formula	space group	case	theory	remark	result	lab value
TlSnP	P63mc	-	r2SCAN+rVV10	-	mean atomic volume 27 Å³ per atom	-
Ba2 Bi3 Cd2	C2/m, no. 12	-	r2SCAN+rVV10, with independent particles	-	film extinction coefficient at 193 nm 1.79; film refractive index at 193 nm 0.87	-
calcite-type scandium borate	R-3c, no. 167	-	Slack's formula on r2SCAN's elastic constants	-	Slack-model lattice thermal conductivity κL at 300 K 15.0 W m-1 K-1	thermal conductivity = 23 W/(m K) (along c, 300 K, absolute steady-state longitudinal heat flow)
Sr3Ga2N4	Pnna	wavelength: 355, thickness: 2000, diameter: 50, bias: 3, gap: HSE06, bands: semilocal, shift: 0.34	a photodiode's simulation (drift-diffusion from r2SCAN and HSE06, with an input set by hand)	with an input set by hand	photodiode f_3dB 3.27 GHz; quantum efficiency η at λ = 355 nm 100 %; bandwidth-efficiency product (BEP) 3.26 GHz; saturation photocurrent density 357.1 A/cm²	-